PET-MAD-S 1.6+D3(BJ) (machine-learned potential) predicts that Mg2Cd4ZnTe7 (R3m) has an E_form of -0.69 eV atom⁻¹.
rSCAN predicts that hexagonal palladium silicide has an average volume per atom of 14.1 Å³/atom. In the lab, Pd2Si (P-62m) shows a volume of 13.94 Å³/atom (diffraction).
DFT-PBEsol predicts that ordered KAlSe₀.₅S₁.₅ (P1, triclinic) has a one-third of the trace of the high-frequency dielectric tensor of 3.292 and a polarization-averaged long-wavelength refractive index of 1.814.
PET-OMAD-S (machine-learned potential) predicts that Ge6SiC (P3m1) (+0.75% biaxial strain in the (0001) plane) has an E(ε) − E(0) of 1.124 meV atom⁻¹ and an average in-plane normal stress (+ tensile, − compressive) of 1.215 GPa.